First-principles data

At the r²SCAN level, F on O's site in amorphous In-Ga-Zn oxide (In:Ga:Zn = 5:1:6) (charge +1, as a fluoride ion, with F bonded to In at 2.04 Å, In at 2.35 Å, In at 2.41 Å, In at 2.54 Å) (remark: a learned potential made the glass) shows a largest harmonic vibrational wavenumber with only the defect atoms free to move of 476 cm^-1 and an AIM charge q(F) of that atom of -0.80 e.
According to harmonic free energies on optB88-vdW//rev-vdW-DF2, the Cl adatom layer on the Si/Ti-terminated TiSi₂(131) slab (Strukturbericht C54, bulk lattice parameters a < b < c) (1.11 nm² cell) (remark: not checked against measurements; rough, and ignores reactions; a lower bound, as no denser layer was counted) has a steady coverage at thermodynamic equilibrium under 10 Pa Cl₂ at 200 °C of 10.9 per nm² and a steady coverage at thermodynamic equilibrium under 10 Pa Cl₂ at 300 °C of 10.9 per nm².
At the rev-vdW-DF2 level, the reaction Mo(N(CH3)2)2(NH2)* + H* → Mo(N(CH3)2)(NH2)* + HN(CH3)2* on Mo/N-terminated β-Mo2N(001) (remark: the saddle is only one stage's, and another may be higher; DFT didn't follow the whole path) shows a length of the breaking Mo-N bond in the transition state of 2.27 angstrom, a transition-state N–H distance for the bond being formed of 1.33 angstrom, a ν_imag of the transition state (magnitude, slab frozen) of 1074 cm^-1, a net QTAIM charge on the adsorbate in the transition state of -0.25 e and a zero-point vibrational energy correction to the forward reaction barrier of 0.03 eV.
According to RPBE//rev-vdW-DF2, a (201) slab of CuAl intermetallic (space group No. 12) (outer planes as cut: AlCu/Al/Cu2/Cu at depths of 0.0/0.1/0.7/0.8 Å, axes: 12.1 × 4.1 × 6.9 Å) (remark: not checked against measurements) has a γ_surf (at mid-range chemical potentials) of 1.13 J/m2.
According to rev-vdW-DF2, Al substituting for Co at the coincidence interface of Si-terminated CoSi2(111) with two sheets of graphene (one solute atom per 1.10 nm², matched at 3:7 surface cells, rotated by 10.9°, graphene strained by 0.1% and 0.1%) (remark: not checked against measurements; an idealized interface, with no sites tried inside the graphene) has a ΔE_seg for the lowest-energy segregation site, bulk CoSi₂ substitutional reference (negative = attractive) of -1.56 eV.
According to r²SCAN on r²SCAN+rVV10 geometries, a freestanding (111)-oriented Hf₀.₅Zr₀.₅O₂ thin film 3 cation layers thick, cut from the ferroelectric orthorhombic Pca2_1 phase (polar axis c, Hf and Zr in alternate planes, in-plane lattice relaxed, with areas as cut, bare) (remark: not checked against measurements) has a parent-crystal ΔE vs. bulk monoclinic (P21/c) of 54.6 meV per cation and a ΔE_vac (P+ surface minus P− surface) of -1.20 eV.
At the transition-state theory on rev-vdW-DF2//r²SCAN+rVV10 level, the reaction [C4H12NSi]* + Mo(NtBu)2(NMe2)2 → NMe2* + [C4H12NSi]Mo(NtBu)2(NMe2)* (Mo(NtBu)2(NMe2)2 = bis(tert-butylimido)bis(dimethylamido)molybdenum) at a full inhibitor layer of bis(dimethylamino)dimethylsilane (bound by SiMe2(NMe2)2 → SiC4H12N* + C2H6N*; 1.1 per nm²) on bare TiN(100) (1.78 nm² cell, gas at 10 Pa) (remark: not checked against measurements; its electronic state is in doubt; other bonds change too; the product can fall back, so it assumes a further step that takes 1 s; with estimated vibrations) shows a log10 of the site-normalized net reaction rate in s⁻¹ at 150 °C, with competing channels neglected of -33.6, a log10 of the site-normalized net reaction rate in s⁻¹ at 250 °C, with competing channels neglected of -30.1 and a log10 of the site-normalized net reaction rate in s⁻¹ at 350 °C, with competing channels neglected of -28.3.
According to PBEsol on HSE06 geometries, substitutional B next to substitutional Au in elemental silicon-I (charge +1, spin 1/2, about C3v symmetry) (remark: sensitive to the k-mesh) has a total net spin on gold atoms of 0.10 electrons, a total net spin on boron atoms of 0.20 electrons and a total net spin on silicon atoms of 0.70 electrons.
At the HSE06 (partly with r²SCAN force constants) + T-matrix and Boltzmann transport level, F on O's site in wurtzite ZnO (space group P63mc) (charge +1, no free-carrier scattering, 1e20 defects/cm³) (remark: the same calculation in r2SCAN missed its lab check on dopants that give free carriers; the longest shear waves are probably too slow) shows an average phonon-defect scattering rate at 0.5 THz due to the mass difference only of 2.2e-05 ns⁻¹ and an average phonon-defect scattering rate at 1 THz due to the mass difference only of 0.00032 ns⁻¹.
At the r²SCAN+rVV10 level, Mg/Ta co-substituted AlN in the layered hexagonal phase, kept flat, with cation-site fractions of 25% and 12.5%, respectively (clamped to the wurtzite phase's (0001) plane at +1% biaxial strain, one quasi-random Al30Mg12Ta6N48 cell) (remark: not checked against measurements) shows a lattice parameter a of 3.250 angstrom and a unit-cell edge c of 4.416 angstrom.
According to r²SCAN+rVV10, non-defect In-O bond near the interface of a-In₂O₃ covered by a-HfO₂ (0.5 Å into the amorphous In2O3 from interface 1, total charge 0, reaction: among the atoms of In-O + H2, a step that breaks In-O, In-O, In-O, In-O, In-O, In-O and H-H and forms In-O, In-O, In-O, In-H, In-H, In-O, In-O, In-O and O-H) (remark: one path at one site in one model; a more direct path may be much lower; not checked against measurements) has an Ea,fwd of 0.84 eV and an ETS − EFS of 1.50 eV.
At the GGA-PBEsol level, polar orthorhombic (Pca21) ZrO2 with Sc on 3.12% of the cation sites and Ta on 3.12% of the cation sites (stress-free, one quasi-random Zr30ScTaO64 cell, uniform polarization reversal through the tetragonal structure) (remark: not checked against measurements) shows an energy barrier for polarization reversal of 42.4 meV per formula unit, a relative energy of the reversed state (initial state = 0, dopants not redistributed) of -0.1 meV per formula unit and a spontaneous polarization Ps (half the switched charge along c) of 54.5 μC/cm2.
At the r²SCAN+rVV10 level, a fully strained (unrelaxed in-plane) epitaxial W layer on Au(111) (2 monolayers) shows a work function Φ of 4.56 eV, a d_min(first layer–Au_sub) of 2.83 angstrom, an average Bader charge of the first-layer atoms of 0.33 e, a magnitude of the Hirshfeld spin moment per top-layer atom of 0.00 μB and a d-band center of the topmost atomic layer (EF = 0) of 0.15 eV.
According to DFT-LDA, Pca2₁ Hf₀.₅Zr₀.₅O₂ with 6.25% Ti on the cation sites ((111) film at +1% biaxial strain, one quasi-random Hf15Zr15Ti2O64 cell, uniform polarization reversal through the tetragonal structure) (remark: the same calculation in r2SCAN+rVV10 missed its lab check; real films switch at far lower fields) has a theoretical intrinsic coercivity from the steepest slope of the polarization-reversal path, forward of 11.1 MV/cm and an intrinsic Ec from the steepest slope of the path (backward) of 15.3 MV/cm.
At the GGA-PBEsol level, ruthenium monoaluminide (RuAl) (space group No. 221) (CsCl type structure) shows a cell volume per atom of 13.2 A^3/atom. In experiments on RuAl (Pm-3m), the volume is 13.39 Å³/atom (diffraction).
According to HSE, a regular Hf-O bond near the interface of amorphous HfO2 on amorphous InGa3Zn2O8 (1.6 Å into the amorphous HfO2 from interface 2, total charge 0, reaction: Hf-O + H2 → Hf-H + H-O) (remark: one path at one site in one model; not checked against measurements) has an Ea,fwd of 0.85 eV, an ETS − EFS of 0.35 eV and an energy of reaction (final minus initial state) of 0.50 eV.
According to r²SCAN ΔSCF on r²SCAN+rVV10 geometries, a C atom (in a molecule with no bond to the surface; bonded to 2 H, O and C) of intact adsorbed SiMe3(OEt) on amorphous SiO2 with 4.1 OH per nm² (coverage 0.69 per nm²) (remark: not checked against measurements; one small patch, and a learned potential made the glass; the surface is metastable, as it has a lower form) has a core-level C 1s binding-energy shift (relative to C bonded to 2 H, O and C in gaseous SiMe3(OEt)) of -0.05 eV, an initial-state part of the C 1s shift (relative to C bonded to 2 H, O and C in gaseous SiMe3(OEt)) of 0.58 eV and a final-state (screening) part of the C 1s shift (relative to C bonded to 2 H, O and C in gaseous SiMe3(OEt)) of -0.63 eV.
According to RPBE on r²SCAN geometries, a substitutional Al impurity at the N site in dititanium nitride (Ti₂N) (space group No. 136) (remark: not checked against measurements) has a heat of solution of aluminum (references: bulk Al, N₂) of 6.79 eV.
According to HSE06 ΔSCF on r²SCAN+rVV10 geometries, a surface Hf atom (bonded to 6 O, and to Cl of the adsorbate; 1.6 Å below the adsorbate-free surface's top heavy atom; one of 2 alike) beside intact adsorbed AlCl3 on hydroxylated m-HfO₂(1̄11) slab with 2.3 singly coordinated and 2.3 bridge-bonded OH groups per nm² of surface (coverage 0.76 per nm²) (remark: its lab check passed, but had no case like this; less sure for a transition metal in a compound) has a ΔBE(Hf 4f7/2) vs. the substrate peak of 0.24 eV.
At the PBEsol ΔSCF on HSE06 geometries level, a Si atom (bonded to 3 O at 1.62 to 1.64 Å and 1 Si at 2.36 Å; 1.3 Å from the defect's centre; 2.3 Å into the amorphous SiO2 from the SiO2/HfO2 interface nearest the channel's upper face) at an O vacancy (charge 0; 1.6 Å into the amorphous SiO2 from the SiO2/HfO2 interface nearest the channel's upper face) in a stack of HfO₂/SiO₂/Si(110) (remark: atoms' shifts narrowly missed their lab check; one small model of the interface; the frozen core made Si's shifts 12% too large in test molecules) shows a Si 2p core-level shift relative to the same atom in the defect-free structure of -0.56 eV, a Si 2p core-level shift in the initial-state approximation, with respect to the same atom in the absence of the defect of -0.16 eV and a screening part of the defect-induced Si 2p core-level shift (same atom, with vs. without the defect) of -0.40 eV.
According to rev-vdW-DF2//r²SCAN+rVV10, the reaction Zr* + 4 F* + 2 CH4(g) → Zr vacancy + ZrF2(CH3)2(g) + 2 HF(g) at a top Zr atom (originally bonded to 6 F) on β-ZrF4(-111) (1.80 nm² cell) (remark: r2SCAN+rVV10 missed its lab check on which materials etch) has a net reaction energy per atom removed of 6.79 eV.
At the r²SCAN ΔSCF on r²SCAN+rVV10 geometries level, a surface Ru atom (bonded to 2 H and 9 Ru, and to O of the adsorbate; level with the adsorbate-free surface's top heavy atom; one of 3 alike) beside reacted atomic O (turned into OH (with H from the slab, on Ru)) on H/Ru(0001) (1 ML, fcc hollow) (coverage 0.99 per nm²) (remark: other products may be lower) shows a binding energy of the Ru 3d5/2 photoemission line (zero at the Fermi level, calibrated using one measured line) of 279.98 eV, a ΔBE(Ru 3d5/2) vs. the substrate peak of -0.02 eV, an initial-state Ru 3d5/2 chemical shift referenced to the substrate signal of 0.05 eV and a final-state relaxation term in BE(Ru 3d5/2) − BE(substrate Ru 3d5/2) of -0.07 eV.
According to rev-vdW-DF2, Ni(tmeda)Cl adsorbed on Ni/Si-terminated NiSi(111) (tmeda: tetramethylethylenediamine) has a shortest Ni–Si bond length between adsorbate and surface of 2.18 angstrom, a minimum Ni-Ni bond length between adsorbate and surface of 2.68 angstrom, a shortest N–Si bond length between adsorbate and surface of 2.11 angstrom, a shortest Cl–Si bond length between adsorbate and surface of 2.31 angstrom, a nickel–nitrogen bond length in the adsorbate of 2.15 angstrom and a maximum C-N bond length within the adsorbate of 1.51 angstrom.
At the r²SCAN on HSE06 geometries level, an In vacancy in bixbyite indium sesquioxide (space group No. 206) (charge +2, spin 3/2, on the In site with 6 O at a mean 2.19 Å, about C2 symmetry, nucleus: In with 6 O at 2.15 to 2.24 Å, 4.79 Å from the atom with the most spin) (remark: a lower, rearranged state exists; the state is in doubt; the ground state is unsure; the isotropic part lacks core polarization) shows an A_iso(¹¹⁵In) of -9.20 MHz and an axial component of the ¹¹⁵In hyperfine tensor, (A∥ − a_iso)/2 of -0.17 MHz.
According to harmonic transition-state theory on r²SCAN+rVV10//rev-vdW-DF2, the reaction PFO* → PO* + F* on Rh(211) (remark: the same calculation in rev-vdW-DF2 missed its lab check on barriers; the slab's lower magnetic state isn't used) has a decadic logarithm of the forward rate coefficient in s⁻¹ at 200 °C of 5.1, a decadic logarithm of the forward rate coefficient in s⁻¹ at 300 °C of 6.5, a decadic logarithm of the forward rate coefficient in s⁻¹ at 400 °C of 7.5 and a base-10 logarithm of the per-site reverse rate constant in s⁻¹ at 300 °C and unit coverages of 2.4.
According to RPBE//rev-vdW-DF2, atomic F adsorbed on Al/Ir-terminated IrAl(110) (remark: the same calculation in rev-vdW-DF2 missed its lab check on binding energies) has a harmonic free energy of adsorption at 10 Pa and 200 °C of -3.13 eV, a harmonic free energy of adsorption at 10 Pa and 300 °C of -2.93 eV and a harmonic free energy of adsorption at 10 Pa and 400 °C of -2.73 eV.
At the B2GP-PLYP-D3(BJ)//ωB97X-D3(BJ) level, dissociative electron capture by HNCO in the gas phase giving CO + NH⁻ (parent molecule: isocyanic acid) (remark: not checked against measurements) shows a thermodynamic threshold (T = 0 K) of 3.55 eV.
According to r²SCAN+rVV10, one Ta atom on a free-standing GaSe monolayer missing one Se atom from its upper face (where it lands from above, in a periodic sheet of 63 atoms) has a top filled electronic level, measured from the vacuum level on the side where the atom sits of -5.36 eV and a lowest unoccupied molecular orbital (LUMO) energy with respect to the vacuum on the atom's side of the sheet of -4.06 eV.
According to r²SCAN, a substitutional Os impurity at the Si site in β-trisilicon tetranitride (charge 0, atom: Si with 4 N at 1.71 to 1.78 Å, 3.6 Å from the defect) has a ground-state Bader charge of Si of 3.08 e and a Bader charge difference Δq of Si (defective minus pristine crystal) of 0.00 e.
According to ωB97M-V/SMD//B3LYP-D4 with no outer waters, [Mn(C₆H₅N₃)(H₂O)₅]2+ in water (octahedral, sextet, ligand bound by 1 ring N, protonated at ring N; ligand, in any protonation state: benzotriazole) has an energy of the highest occupied molecular orbital of -9.277 eV, a lowest virtual orbital energy εL (possibly a diffuse state) of 0.200 eV, a continuum-model energy of solvation of -795.7 kJ/mol and a dipole moment relative to the centre of mass of 14.23 D.
At the B3LYP-D4/C-PCM level, the intermediate in the aqueous cleavage of the Mo-O bond of MoO2(OH)-OMoO2OH (a cluster model of MoO3) by H2SO4 (3 further explicit waters, etchant at 1 mol/L, its parts already together, a path on which the metal first binds the new group; at this point: with the bond whole and a new group other than water on the metal) shows a Mo–O(leaving group) distance of 1.908 angstrom.
According to HISS, a vacant O site near the interface of (001)-oriented monoclinic HfO₂ on amorphous SiO₂ (6.2 Å into the amorphous SiO2 from interface 2, at a site bonded to 2 Si, Fermi level at the VBM of monoclinic HfO2, against O2 molecules) (remark: one site in one model; not checked against measurements) has a formation energy, charge state 0 of 5.94 eV.